When BN (Fmm2) is calculated with rVV10, the lowest optical phonon at the zone centre (negative if imaginary) is 748.4 cm⁻¹.

When Br<sub>6</sub>Ca<sub>2</sub>InK (R3) is calculated with PBEsol, the formation energy is -1.82 eV/atom.

We ran r2SCAN+SOC on Ag<sub>2</sub>Cl<sub>6</sub>Ti (R-3) (remark: doubtful) and found that its electron effective mass is 2.03 m_e.

When CuGe<sub>3</sub>La<sub>3</sub> (Imm2) (biaxially strained by -3% in the (001) plane, cell otherwise fixed) is calculated with r2SCAN+SOC, the density of states within about 0.2 eV of the Fermi level is 0.725 states/eV per atom.

When Pt<sub>2</sub>TaV (P4/mmm) is calculated with HSE06, the density of states within about 0.4 eV of the Fermi level is 0.388 states/eV per atom, the highest zone-centre vibration of the computed cell is 250.6 cm⁻¹ and the energy of mixing from VPt and TaPt in the P4/mmm structure is -38.87 meV/atom.

When Al<sub>9</sub>MoPtW (P312) is calculated with HSE06, the calculated band gap is 0.00 eV.

When CaPdAuZn (R3m) (on the lattice of CaPdCuZn) is calculated with PBEsol, the resistivity times mean free path, ρλ (in the basal plane) is 10.88 10⁻¹⁶ Ω m² and the resistivity times mean free path, ρλ (along c) is 18.25 10⁻¹⁶ Ω m².

When cubic spinel Zn2GeO4 (Fd-3m) is calculated with r²SCAN, the volume is 10.3 Å³/atom. In experiments on Zn2GeO4 (R-3), the volume is 13.41 Å³/atom (diffraction).